LaNb2Ru3 (P4/mmm) by r²SCAN -> unit cell dimension a 3.166 Å, c-axis length 10.77 Å, ρ 9.661 g cm⁻³, average nearest-neighbor distance 2.737 Å, avg. distance from La to its 14 NNs 3.298 Å
AgNiIn3 (P3m1) by PBEsol -> average DOS within approximately ±0.2 eV of the Fermi level 0.251 states/eV per atom, isotropic shear modulus μ (Hill approximation) 34.92 GPa, VRH Young's modulus 92.34 GPa, C11 122.6 GPa, C12 75.21 GPa, C13 49.76 GPa
YTi2Ge2 (I4/mmm) by r²SCAN -> ρ 5.708 g cm⁻³, average nearest-neighbor distance 2.688 Å, unit cell dimension a 4.053 Å, c-axis length 11.69 Å, mean distance d_avg of the 8 nearest atoms from the Ti site 2.740 Å
PtAg8 (I4/mmm) by GFN1-xTB (tight binding) (remark: without LO-TO splitting) -> highest-frequency Γ mode without LO–TO splitting 159 cm-1
ZnTiF6 (Fm-3m) by r²SCAN (remark: without LO-TO splitting) -> highest-frequency Γ mode without LO–TO splitting 682 cm-1
NbSiP (P4/nmm) by HSE06 -> average DOS within approximately ±0.2 eV of the Fermi level 0.185 states/eV per atom
SrMgZnAgSi2 (Cm) by HISS (remark: doubtful: it includes the strain energy of another functional's geometry) -> SrMgAg2Si2–SrMgZn2Si2 mixing energy (P-3m1 endmembers as reference) 17.12 meV atom⁻¹
Ti2Au (I4/mmm) by LDA (remark: without LO-TO splitting) -> highest-frequency Γ mode without LO–TO splitting 314 cm-1
MgSc2HfO6 (R3) by SevenNet-0 (machine-learned potential) -> B0 157 GPa
HgZn3S2Se2 (Pm) by Stillinger-Weber (force field) -> mean atomic volume 23 Å^3/atom
RuGe2 (I4/mcm) by HISS -> mean atomic volume 15 Å^3/atom
NaLi2Bi (R3m) by SG4 -> formation energy per atom -0.4 eV per atom
CdZnPb2As4 (I-4), on the lattice of CdZnPb2Sb4 by PBEsol (remark: without LO-TO splitting) -> highest-frequency Γ mode without LO–TO splitting 146 cm-1
Zn (R-3m) by LDA -> average DOS within approximately ±0.2 eV of the Fermi level 0.270 states/eV per atom, mean magnitude of the group velocity on the Fermi surface 13.11 10⁵ m/s
ordered Hf0.5Zr0.5O2 (Pc), +1% biaxial strain in the (001) plane by PET-OMat-S+D3(BJ) (machine-learned potential) -> mean atomic volume 11 Å^3/atom
ordered AlTe0.5Se0.5 (R3m) by r²SCAN+D3(BJ) -> conduction-band effective mass 0.44 m₀
LaPtGa3 (I4mm) by r²SCAN -> product of resistivity and electron mean free path along the c direction 18.19 10⁻¹⁶ Ω m²
CsKRb2Mg4P4 (I4mm) by AM05 -> direction-averaged hole mass mh (harmonic mean) 0.749 m₀
CaMoO4 (Cmcm) by BEEF-vdW -> calculated smallest direct gap 3.776 eV; vs experiment: CaMoO4 (tetragonal scheelite, I41/a): band gap = 4.5 eV (single crystal, optical absorption)
Ca2RhPt3 (R-3m), +6.75% shear strain between [1-100] and [0001] by rev-vdW-DF2 -> average DOS within approximately ±0.2 eV of the Fermi level 0.438 states/eV per atom, ΔE vs. the undeformed cell 17.02 meV atom⁻¹, stress in shear 4.419 GPa
Ta4Nb3 (P6/mmm) by PET-OMAD-S (machine-learned potential) -> isotropic shear modulus μ (Hill approximation) 44.07 GPa, VRH Young's modulus 121.8 GPa, C11 243.3 GPa, C12 147.6 GPa, C13 125.0 GPa, C33 267.6 GPa
Ti6PdPb (Pm-3) by mBEEF (remark: doubtful: the average over energy may be far from the value at the Fermi level itself, and can even change the other way) -> average DOS within approximately ±0.2 eV of the Fermi level 0.953 states/eV per atom
ZrTiWSi6 (P2) by AM05 -> formation energy per atom -0.6 eV per atom
L12 Pt3Ag (Pm-3m), -0.8% uniaxial strain along [001] by WC (remark: doubtful) -> average DOS within approximately ±0.2 eV of the Fermi level 0.940 states/eV per atom